* Sb2SeTe2, sheet, two layers, parallel, Se over a deeper Te: SevenNet-l3i5+D3(BJ) (machine-learned potential) binding energy of the two layers 0.443 J/m²
* Sc4AlGaN6 (No. 123), 1/1 superlattice: SevenNet-0 (machine-learned potential) shear modulus (Hill average) 129.4 GPa, Young's modulus (Hill average) 328.2 GPa, Poisson's ratio (Hill average) 0.268, longitudinal speed of sound in a polycrystal 9.379 km/s, transverse speed of sound in a polycrystal 5.279 km/s, elastic Debye temperature 792.4 K
* β-cristobalite SiO2 (No. 227): rigid-ion Morse (force field) volume 17.0 Å³/atom [lab value: volume = 15.04 Å³/atom (diffraction)]
* HfSiO4 (No. 14): DFT-PBE formation energy -2.86 eV/atom [lab value: HfSiO4 (hafnon (zircon structure), I41/amd): formation enthalpy = -2050.6 kJ/mol (298 K, drop solution calorimetry)]
* MoSeTe, 2D slab, 2L, θ = 180°, Se atop Te: DFT (LDA) (remark: doubtful) electron affinity 3.65 eV
* rutile HfO2 (No. 136): DFT-PBEsol volume 12.3 Å³/atom [lab value: HfO2 (P21/c): volume = 11.53 Å³/atom (diffraction)]
* H2CaCdO2Cl2 (No. 156), 3/3 superlattice: r²SCAN+D3(BJ) (remark: doubtful) hole mass (harmonic mean over directions) 2.668 m_e
* In2AlNSb2 (No. 119): DFT-PBEsol volume 25.2 Å³/atom
* ordered ZrMo0.5W0.5N2 (No. 187), 1/1 superlattice: PET-MAD-S 1.6 (machine-learned potential) elastic constant C44 7.40 GPa, Poisson's ratio (Hill average) 0.446
* AsSbSe2Te, 2D slab, 2L, θ = 180°, Se atop Te: vdW-DF-cx (remark: doubtful) ionization potential 5.31 eV
* TaWN2 (P-6m2): DFT-PBEsol density of states within about 0.4 eV of the Fermi level 0.388 states/eV per atom
* ordered Ta0.5Nb0.5N (No. 25), 2/2 superlattice: DFT-PBE volume 10.9 Å³/atom
* Cs2AgAuO2 (C2/m), 1 + 1 superlattice: r²SCAN+D3(BJ) formation energy -0.89 eV/atom
* SnSSe, 2D slab, 2L, θ = 180°, Se atop S: DFT (LDA) (remark: doubtful) ionization potential 6.43 eV
* hexagonal MnNiGe (No. 194): DFT-PBE volume 12.6 Å³/atom
* CsSc2CAs (No. 99): PET-OMAD-S (machine-learned potential) formation energy -0.45 eV/atom
* SnS2, 2D slab, bilayer, one layer rotated by 180°, S directly above S: MACE-MPA-0+D3(BJ) (machine-learned potential) binding energy of the two layers 0.207 J/m²
* RbAgY2F8 (No. 10), 1/1 superlattice: SevenNet-l3i5+D3(BJ) (machine-learned potential) formation energy -3.43 eV/atom
* HfGe (P63/mmc): DFT-r2SCAN lattice constant a 3.803 Å, lattice constant c 6.596 Å, density 10.09 g/cm³, mean distance to the nearest neighbour 2.746 Å, mean distance from Hf to its 6 nearest neighbours 2.746 Å
* ordered CoNiSi0.5Ge1.5 (No. 1), 2/2 superlattice: vdW-DF-cx formation energy -0.32 eV/atom
* ordered Mg0.5Zn0.25Cd0.25Te (No. 115), 1/1 superlattice: DFT-PBEsol elastic constant C33 53.88 GPa, elastic constant C44 18.86 GPa, Poisson's ratio (Hill average) 0.343, longitudinal speed of sound in a polycrystal 3.548 km/s, transverse speed of sound in a polycrystal 1.736 km/s, elastic Debye temperature 182.4 K
* InGaSe2, sheet, two layers, parallel, Se over Se: PBE+D3(BJ) lattice constant a 3.885 Å, mean distance to the nearest neighbour 2.571 Å, height between the outermost atoms 13.99 Å, spacing of the two layers' centres 8.856 Å
* zinc-blende InSb (F-43m): optB86b-vdW (remark: doubtful) shear modulus (Hill average) 18.53 GPa, Young's modulus (Hill average) 48.10 GPa, elastic constant C11 55.95 GPa, elastic constant C12 31.49 GPa, elastic constant C44 24.49 GPa, Poisson's ratio (Hill average) 0.298 [lab value: shear modulus = 22.1 GPa (isotropic average of measured elastic constants), Young's modulus = 61.9 GPa (zincblende, isotropic polycrystal average), C11 = 67.2 GPa (ZnS type, single crystal, adiabatic), C12 = 36.5 GPa (single crystal, 298 K, adiabatic), C44 = 30.27 GPa (zinc blende, 300 K), Poisson's ratio = 0.298 (isotropic average of measured elastic constants)]
* GeBrI, 2D slab, bilayer, one layer rotated by 180°, I directly above I: DFT-HSE06 calculated band gap 2.70 eV